Mn2CuCoSe4 in P-42m by PBEsol (remark: doubtful) -> formation energy referenced to the P-43m phases of Cu3CoSe4 and Mn3CoSe4 -70.24 meV/atom
In4PAsBiSb in Pm by PET-OMAD-S (machine-learned potential) -> vt (polycrystal) 1.782 km/s, Debye temperature from elastic wave velocities 188.7 K
NbSe2IBr in P-1, sheet, 4 layers by HSE06+D3(BJ) -> conduction-band effective mass 1.52 m_e
calcium yttrium silver sulfide (CaYAgS3) in P21/m, (100) facet, 21.9 Å thick film by r²SCAN+SOC -> ionization potential 5.63 eV
In5As4Sb in Imm2, (100) facet, 4.4 Å thick film by PET-OMAD-S (machine-learned potential) -> surface energy 0.43 J m-2
Ba3BiAsS8 in P3m1 by MS1 (remark: doubtful: the cell and its end members may not have kept one structure) -> formation energy referenced to the P-3m1 phases of Ba3As2S8 and Ba3Bi2S8 9.126 meV/atom
protactinium oxide (PaO2) in Fm-3m by PBEsol -> electronic DOS in a window of about ±0.4 eV centered on the Fermi energy 1.020 states/eV per atom
CdZnSSe in Pmn21 by HSE06 -> calculated widest band gap in the vicinity of the Fermi level 2.263 eV, calculated energy of the lowest unoccupied state relative to the highest occupied state 2.263 eV; vs experimental value: Cd0.5Zn0.5S0.5Se0.5 (wurtzite, P63mc): band gap = 2.45 eV (film, 300 K, optical transmission)
YbNiSb half-Heusler by EV93 (remark: 4f moments left out) -> electronic DOS in a window of about ±0.4 eV centered on the Fermi energy 0.938 states/eV per atom, maximum atom-resolved spin moment 0.001 Bohr magnetons
Mg-La-Zn compound Mg2LaZn2 in I4/mmm, (100) facet, 4.3 Å thick film by r²SCAN+SOC -> surface energy 0.98 J m-2
lead zirconium niobium oxide (Pb2ZrNbO6) in R3m, lead-site gold (site 1 of 2), 1/8 substitution by r2SCAN (remark: doubtful) -> energy of substitution -0.66 eV
Pt-Ag-Cu compound PtAgCu6 in P4/mmm by r2SCAN -> unit-cell parameter a 3.710 Å, unit-cell parameter c 7.390 Å
Ca-Rh-In compound Ca2RhIn3 in P63/mmc, (10-10) facet, 10.2 Å thick film by r2SCAN -> electronic DOS in a window of about ±0.2 eV centered on the Fermi energy 0.608 states/eV per atom
Ta-Nb compound Ta4Nb5 in P-3m1, tantalum-site hafnium (next to 8 Nb), 1/16 substitution by HSE06 (remark: doubtful: it includes the strain energy of another functional's geometry) -> energy of substitution 0.49 eV
SnGeSi14 in R3m by r2SCAN -> unit-cell parameter a 3.906 Å, unit-cell parameter c 76.70 Å
Ti-Fe-Pd compound Ti3FePd12 in P-6m2 by r2SCAN (remark: doubtful: the average over energy may be far from the value at the Fermi level itself, and can even change the other way) -> electronic DOS in a window of about ±0.4 eV centered on the Fermi energy 0.442 states/eV per atom, spin polarisation of the electronic states near the Fermi level -15.82 %